Task: estimate the HSE06 result for the (110) facet of zircon-type yttrium chromate(V) (5.0 Å film).
Answer: calculated band gap 2.4 eV

Task: estimate the r²SCAN result for a TiNi2Cu(001) slab (space group Pmmn, #59) (4.4 Å film).
Answer: work function 4.4 eV

Q: What does SOGGA give for the Ga_{Si} defect (3-fold site) in ZrPtSi2 (space group Cmcm, #63) (1 in 36) (remark: doubtful: it includes the strain energy of another functional's geometry)?
A: The substitution energy is 0.7 eV.

Task: estimate the HSE06 result for a (100) film of Y2Mo2Ge2C (about 9 Å thick (on the ordered crystal's own axes), with Cr for the outermost Mo).
Answer: density of states within about 0.2 eV of the Fermi level 0.334 states/eV per atom, spin polarisation near the Fermi level -33.75 % and largest spin moment on one atom 3.012 μB

Q: What does MACE-MPA-0 (machine-learned potential) give for Cu2ZnSiS4 (space group Fmm2)?
A: The volume is 18 Å³/atom.
Experimentally, Cu2ZnSiS4 (Pmn21) has a volume of 18.26 Å³/atom (296 K, diffraction).

Q: What does r²SCAN give for a neutral Cd vacancy (next to 3 S and 1 Te) in Cd4HgS3Te2 (space group Cm) (30-atom cell) (remark: doubtful: the moment doesn't fit the electron count, so bands are partly filled on this k-mesh)?
A: The net spin moment of the cell is 0.835 μB and the largest spin moment on one atom is 0.109 μB.

Task: estimate the MS-B86bl result for the Mo_{Nb}× defect (next to 6 Nb and 2 W) in TaNb3W3Mo (space group R3m, #160) (32-atom cell, from the pure elements) (remark: doubtful: it includes the strain energy of another functional's geometry).
Answer: defect formation energy -0.2 eV

Task: estimate the PBEsol result for the V_{La}× defect in La2AgCu3As4 (space group P-4m2, #115) (30-atom cell, from the pure elements).
Answer: defect formation energy 3.7 eV

Q: What does HSEsol give for the (110) surface of CsZnI3 (space group C2/m) (8.2 Å film)?
A: The calculated smallest direct gap is 4.462 eV.

Q: What does rev-vdW-DF2 give for SiSbS3 (space group R-3, #148)?
A: The energy of formation is -0.5 eV/atom.

Task: estimate the r²SCAN result for a (100) surface slab of FePd2Cu (about 8 Å thick ({110} on the underlying tetragonal axes)).
Answer: work function 4.6 eV

Q: What does PBEsol give for Sc4Ga3Si (space group Pmm2, #25)?
A: The density of states within about 0.4 eV of the Fermi level is 0.741 states/eV per atom.